First-principles data

CN2S2Cl2 (space group P-1) was studied in r²SCAN+D4, where its volume per atom equals 20 Å3/atom.
cubic lithium tetrahydroborate (space group F-43m) was studied in DFT-PBE, where its volume per atom equals 8 Å3/atom.
AuTlAs (space group P21/c) was studied in r²SCAN+rVV10, where its volume per atom equals 24 Å3/atom.
Within hybrid DFT (HSE06), monoclinic diantimony pentoxide (space group C2/c) is found to have a computed minimum vertical gap between the valence and conduction bands of 2.36 eV.
Within r²SCAN+U, monoclinic Rb$_{3}$CoO$_{3}$(O$_{2}$) (space group P2$_{1}$/m) is found to have a computed minimum vertical gap between the valence and conduction bands of 0.66 eV.
cubic caesium hexachloroosmate(IV) (space group Fm-3m) was studied in r²SCAN+rVV10, where its volume per atom equals 29 Å3/atom.
Hg6Si3Te11 (space group P1) (no spin) was studied in DFT (r2SCAN), where its enthalpy of formation equals -0.1 eV/atom.
triclinic disodium disulfate (space group P1) was studied in hybrid DFT (HSE06), where its net magnetic moment μ equals 0.0 μ_B/atom.
cubic thallium tantalum selenide (space group I-43m) was studied in hybrid DFT (HSE06), where its computed minimum vertical gap between the valence and conduction bands equals 2.68 eV.
Within r²SCAN+rVV10, LiSnF3 (space group R3m) is found to have a computed band gap of 4.1 eV.
orthorhombic CaAgP (space group Pnma) was studied in DFT (r2SCAN), where its volume per atom equals 20 Å3/atom. In experiments on CaAgP (P-62m), the volume is 19.93 Å³/atom (diffraction).
Within DFT (r2SCAN), cubic cesium hexaiodozirconate is found to have a volume per atom of 46 Å3/atom.
NbPSe (space group Immm) was studied in DFT (r2SCAN), where its net magnetic moment μ equals 0.0 μ_B/atom.
hexagonal HfPdGa (space group P-6m2) was studied in DFT-PBE, where its net magnetic moment μ equals 0.0 μ_B/atom.
orthorhombic palladium(IV) fluoride (space group Fdd2) was studied in r²SCAN+rVV10, where its computed minimum vertical gap between the valence and conduction bands equals 1.33 eV.
As3SeCl (space group P31m) was studied in r²SCAN+rVV10, where its net magnetic moment μ equals 0.0 μ_B/atom.
clinopyroxene NaCrGe$_{2}$O$_{6}$ was studied in DFT-PBE, where its net magnetic moment μ equals 0.3 μ_B/atom.
tetragonal Cs$_{2}$SbBr$_{2}$Cl$_{4}$ (space group P4/mmm) was studied in r²SCAN+rVV10, where its mass per unit volume equals 3.97 g/cm³, its energy relative to competing phases equals 2 meV per atom, its cohesive energy (E$_{coh}$) equals 2.97 eV/atom and its Fermi-level density of states equals 0.29 per eV per atom.
Within DFT (r2SCAN), monoclinic BiUTaO$_{6}$ (space group Pc) (remark: the magnetic order is undecided) is found to have a largest site-resolved magnetic moment of 1.70 μB, a μ$_{0M}$ of 0.19 T and an energy by which FM order is favored over the best competing order of 0.0 meV per magnetic atom.
orthorhombic Ca$_{3}$Ni$_{2}$Cu$_{2}$Si$_{4}$ (space group Immm) was studied in DFT (r2SCAN), where its computed band gap equals 0.0 eV.
Within DFT-PBE, orthorhombic CeCr$_{2}$B$_{6}$ (space group Immm) (no spin) is found to have a mass per unit volume of 6.15 g/cm³, a cohesive energy (E$_{coh}$) of 6.19 eV/atom and a Fermi-level density of states of 0.37 per eV per atom.
trigonal ZrPb$_{8}$S (space group P3m1) was studied in DFT (r2SCAN), where its mass per unit volume equals 10.28 g/cm³, its energy relative to competing phases equals 60 meV per atom, its cohesive energy (E$_{coh}$) equals 3.43 eV/atom and its Fermi-level density of states equals 0.51 per eV per atom.
Within hybrid DFT (HSE06), monoclinic KAlAs$_{2}$S$_{5}$ (space group C2) is found to have a computed band gap of 3.2 eV.
tetragonal KCuAsO$_{4}$ (space group I-4) was studied in hybrid DFT (HSE06), where its enthalpy of formation equals -1.4 eV/atom.